DFT results

InB3P2Sb2 (P-4m2) by PET-OMat-S (machine-learned potential) -> volume per atom 18.3 Å³ per atom
LiSc2NbO6 (R3) by HSE06 -> calculated bandgap energy 5.54 eV
Ag2Te2Se (C2/m), +3.6% shear strain between [100] and [010] by PBEsol (remark: without LO-TO splitting) -> highest optical phonon frequency at Γ 168 1/cm
LuNbO4 (F-43m) by PBEsol+D3(BJ)-ATM -> low-frequency dielectric constant 3.9; vs measured: LuNbO4 (C2/c): static permittivity 17.4 (ceramic, microwave frequency (GHz))
AgGa2AsSe2 (I-4m2) by evGW@r2SCAN -> calculated smallest direct gap 0.947 eV
BeAg2SiTe4 (I-42m) by PBEsol -> E_form -0.06 eV per atom
RuGe2 (I4/mcm) by r2SCAN -> volume per atom 15.5 Å³ per atom
MgZn2In2Se6 (P1), +2% biaxial strain in the (100) plane, other dimensions held by r2SCAN -> elastic strain energy 5.855 meV/atom, average in-plane stress (σ_xx + σ_yy)/2 (tensile > 0) 1.696 GPa
MnMo2Al3 (Cmmm) by r2SCAN (remark: not the ground state) -> magnetic moment 0.00 μ_B/atom
NbGe2 (P6222) by HSE06 (remark: doubtful: the average over energy may be far from the value at the Fermi level itself, and can even change the other way) -> density of states within about 0.2 eV of the Fermi energy 0.330 states/eV per atom
Ag4ZrTe3S (Cm) by r2SCAN -> volume per atom 28.6 Å³ per atom
YCo2Si2 (I4/mmm) by r2SCAN -> mass density 6.050 g/cm³, nearest-neighbor distance averaged over all atoms 2.404 Å, lattice parameter a 3.852 Å, lattice constant c 9.728 Å, mean bond length between the Co site and its 4 nearest neighbours 2.254 Å; vs measured: a = 3.888, c = 9.734 Å (powder, X-ray diffraction)
PdPt2Cu (P4/mmm) by r2SCAN (remark: doubtful) -> density of states within about 0.4 eV of the Fermi energy 0.873 states/eV per atom, ΔH_mix relative to Pd3Cu (Pm-3m) and Pt3Cu (Pm-3m) -0.813 meV/atom
Cs2GeF2Cl4 (I4/mmm), +1% biaxial strain in the (001) plane by r2SCAN -> low-frequency dielectric constant 5.8
V2H (C222) by SOGGA -> lowest zone-centre optic mode frequency (negative when imaginary) 203.9 1/cm
In3AlSb2As2 (Pmm2) by r2SCAN+SOC -> volume per atom 30.2 Å³ per atom